Computed values

crystal	symmetry	method	volume [Å3/atom]	experiment
Th₂S₃	#62	PET-OMat (a learned potential that was trained on PBE), at its own relaxed structure and not DFT's	23	volume 23.61 Å³/atom (diffraction)
A15 Nb₃Ir	-	LAK	18	volume 16.92 Å³/atom (diffraction)
hexagonal Laves phase LaOs₂	-	MACE-MPA-0 (a learned potential that was trained on PBE), at its own relaxed structure and not DFT's	19	LaOs2 (Fd-3m): volume 19.29 Å³/atom (diffraction)
KEuGeS₄	#4	RPBE	30	volume 25.33 Å³/atom (167 K, diffraction)